At the vdW-DF-cx level, ordered Cd$_{0.625}$Zn$_{0.375}$S$_{0.125}$Se$_{0.875}$ (space group R3m) (biaxial ε$_∥$ = -3.6%, (0001) plane) shows a calculated energy gap of 0.51 eV.

At the PBE+D3 level, a nanosheet of MgPbO$_2$ shows a calculated minimum direct band gap of 3.375 eV.

According to PET-MAD-S 1.6+D3(BJ) (machine-learned potential), ordered Ge$_{0.2}$Si$_{0.8}$C (space group I-4m2) has a V/N of 10.5 A^3/atom.

At the r²SCAN level, a sheet of NbSe2 (-0.75% biaxial strain in its plane) shows a lowest zone-center optical phonon frequency (negative if imaginary) of 131.0 cm^-1.

According to GGA-PBE, tetragonal silver metaniobate (biaxial ε$_∥$ = +2%, (001) plane) has a calculated minimum direct band gap of 0.962 eV. In the lab, unstrained AgNbO3 (Pbcm) shows a band gap of 2.8 eV (polycrystal, UV-vis absorption).

According to GGA-PBE, tetragonal zirconium oxide sulfide has a lowest zone-center optical phonon frequency (negative if imaginary) of 160.6 cm^-1.

According to B3LYP, SnSiO4 (space group F-43m) has a calculated minimum direct band gap of 4.803 eV.

At the GGA-PBEsol level, PbGeTi$_2$O$_6$ (space group P4/mmm) (at p = 20 GPa) shows a V/N of 10.7 A^3/atom.

At the GGA-PBEsol level, corundum-type In2O3 (space group R-3c) (-3% uniaxial strain along [0001]) shows a calculated minimum direct band gap of 1.249 eV. In experiments on unstrained In2O3 (cubic, Ia-3), the band gap is 2.8 eV.

According to GGA-PBEsol, Si$_3$Sb$_4$ (space group Fd-3m) has a V/N of 25.6 A^3/atom.

According to PBE+D3(BJ), BeBrCl (space group Ima2) (+1% uniaxial strain along [001]) has an average electron effective mass of 0.42 mₑ.

According to GGA-PBE, α-TeVO$_4$ has a largest on-site spin moment of 0.996 μ_B.

According to r²SCAN, Nb$_2$VN$_3$ (space group C2/m) has a minimum distance from Nb to its nearest neighbors of 2.103 Å and a longest Nb–neighbour distance in the first coordination sphere of 2.249 Å.

According to GGA-PBE, La2FeAlO6 (space group P4/mmm) has an E$_{form}$ of -2.83 eV/atom.

According to CHGNet 0.3.0 (machine-learned potential), ZrTiO4 (space group I-4m2) (+1.5% uniaxial strain along [001]) has a lowest zone-center optical phonon frequency (negative if imaginary) of -183.8 cm^-1.

At the rev-vdW-DF2 level, Sr2BiTaO6 (space group Pmm2) shows a V/N of 16.8 A^3/atom.